We ran PBEsol on Fe2WAl in Fm-3m, No. 225 and found that its ΔE_f is -0.24 eV atom⁻¹. When Ba3Sr3Mn4Cr2O18 in P321, No. 150 is calculated with r2SCAN, the ΔE_f is -2.59 eV atom⁻¹. We ran r2SCAN+rVV10 on AuSbO4 in P2/m, No. 10 and found that its ΔE_f is -0.90 eV atom⁻¹. When LiFeO2 in Pnma is calculated with r2SCAN+U, the ΔE_f is -1.92 eV atom⁻¹. Measurements on LiFeO2 (alloy, Fm-3m) find a formation enthalpy of -1.945 eV/atom (solution calorimetry). When orthorhombic Zr2WO4(PO4)2 is calculated with r2SCAN, the ΔE_f is -2.90 eV atom⁻¹. When HfTa2C3 in Cmcm, No. 63 is calculated with r2SCAN, the ΔE_f is -0.84 eV atom⁻¹. We ran HSE06 on Cd2O(CO3) in Pnma and found that its ΔE_f is -1.26 eV atom⁻¹. When Ca3Sn2As2Se2 in P-3m1, No. 164 is calculated with r2SCAN, the ΔE_f is -1.37 eV atom⁻¹. When Sc6RuSb2 in P-62m, No. 189 is calculated with r2SCAN, the ΔE_f is -0.76 eV atom⁻¹. When MgSiTe3 in P-1, No. 2 is calculated with r2SCAN+rVV10, the ΔE_f is -0.37 eV atom⁻¹. When MoReB2 in I4_1md, No. 109 is calculated with r2SCAN, the ΔE_f is -0.30 eV atom⁻¹. When W4Sb3As3Se8 in P3, No. 143 is calculated with HSE06+D3, the ΔE_f is -0.35 eV atom⁻¹. We ran r2SCAN+rVV10 on ScZr4ZnSb2 in I4/mcm, No. 140 and found that its ΔE_f is -0.69 eV atom⁻¹. We ran r2SCAN+rVV10 on Mg6SbAsN2 in Pmma, No. 51 and found that its ΔE_f is -0.85 eV atom⁻¹. When Cd2ZnBeTe4 in I-4 is calculated with HSE06+D3, the ΔE_f is -0.47 eV atom⁻¹. We ran r2SCAN on CsCuNpSe2S in Cmcm, No. 63 and found that its ΔE_f is -1.47 eV atom⁻¹.